RPA@PBEsol gives monoclinic Fe5Ge2 (space group C2/m, No. 12) (FM) (remark: doubtful: it includes the strain energy of another functional's geometry) a formation energy per atom of -0.08 eV per atom.
PBEsol predicts that bcc vanadium metal ((111) in-plane biaxial strain of +1%) has an atomic volume of 13.0 A^3/atom. When unstrained V (Im-3m) is measured, the volume is 13.88 Å³/atom (diffraction).
MACE-MPA-0 (machine-learned potential) predicts that trigonal ZrCo2NiSi5 (space group P3m1, No. 156) has a formation energy per atom of -0.46 eV per atom.
r²SCAN gives cubic Mn (elemental manganese) (space group Im-3m, No. 229) (at 10 GPa) (remark: doubtful) a magnetic moment of 1.21 μ_B/atom.
TASK gives tetragonal CaAgAsS4 (space group I-4, No. 82) (I-4 atomic arrangement with 78% mixed pairs) (remark: doubtful: the cells may differ in a second way, such as a distortion that only some of them made, so their differences needn't come from the stated change) a calculated VBM–CBM gap of 1.75 eV.
r²SCAN gives orthorhombic Cu2CdSnSe4 (copper cadmium tin selenide) (space group Pmm2, No. 25) (remark: doubtful: it includes the strain energy of another functional's geometry) a formation energy per atom of -0.42 eV per atom.
LDA predicts that trigonal Rb2LiMnH6 (space group P-3m1, No. 164) (remark: doubtful: the gap is so narrow that the bands may be crossed or inverted) has a calculated VBM–CBM gap of 0.02 eV.
DD-r2SCANH predicts that monoclinic Pb2HgS2Br2 (space group C2/m, No. 12) has a calculated VBM–CBM gap of 3.14 eV.
PBEsol gives Mo3InC2 (space group P63/mmc) a density of states N(E) averaged over approximately E_F ± 0.4 eV of 0.670 states/eV per atom, a Voigt–Reuss–Hill shear modulus of 96.14 GPa, an E_VRH of 251.7 GPa, an elastic modulus C11 of 359.9 GPa, an elastic modulus C12 of 152.0 GPa and an elastic modulus C13 of 150.9 GPa.
r²SCAN gives rhombohedral AlGa4NP4 (space group R3m, No. 160) ((0001) in-plane biaxial strain of -3%) an atomic volume of 17.4 A^3/atom.
PBEsol gives Sc4PtPd2Zn (space group R-3m) a formation energy per atom of -0.86 eV per atom.
r2SCAN+D3(BJ) predicts that Hf2VSe4Te2 (space group C2/m) (at 3 GPa) has a magnetic moment of 0.17 μ_B/atom.